First-principles data

Compound; Space group; Case; measured; Theory; Remark; Result
PbHgSeTe; No. 160; -; -; MACE-MPA-0 (machine-learned potential); without LO-TO splitting; highest zone-center phonon frequency 124 cm⁻¹
SnSi₅C₆; No. 156; under biaxial strain of -0.75% in the (101̄0) plane; -; HSE06@PBE; -; calculated band gap 1.71 eV
zircon-type scandium(III) phosphate; No. 141; -; optical gap = 7.5 eV (powder, exciton peak in VUV luminescence excitation spectrum); hybrid DFT (HSE06); -; calculated band gap 6.79 eV
body-centered cubic elemental ruthenium; -; -; -; BLYP; -; "density of states within about 0.2 eV of the Fermi level 2.206 states/eV per atom; mean Fermi velocity 3.379 10⁵ m/s"
AuSn₂Sb₂; No. 21; -; -; PBEsol+D3(BJ); doubtful: it includes the strain energy of another functional's geometry; formation energy -0.01 eV per atom
LuAgSe2; P212121; -; -; HSE06@PBE; -; calculated band gap 2.20 eV
Mn₂Co₂N; No. 65; -; -; MACE-MPA-0 (machine-learned potential); -; formation energy -0.13 eV per atom
BiSbTe₃; -; 2D form, uniaxial strain of -1.5% in the sheet plane, transverse to the shortest primitive vector; -; TPSS; -; calculated band gap 0.90 eV
MgCo3O4; P3m1; -; -; rigid-ion Morse (force field); not the ground state; elastic constant C44 39.95 GPa
copper(I) aluminate; No. 156; -; CuAlO2 (R-3m): volume = 10.04 Å³/atom (diffraction); SevenNet-0 (machine-learned potential); -; volume 11.3 Å³ per atom
Co₄HfZrSi₄; No. 12; (010) plane strained biaxially by +2%, remaining dimensions unchanged; -; DFT (r2SCAN); -; "density of states within about 0.2 eV of the Fermi level 0.454 states/eV per atom; energy relative to the unstrained cell 15.07 meV/atom; mean in-plane stress, positive in tension 8.700 GPa"
sulfur hexachloride; No. 229; -; -; DFT (LDA); -; calculated band gap 0.00 eV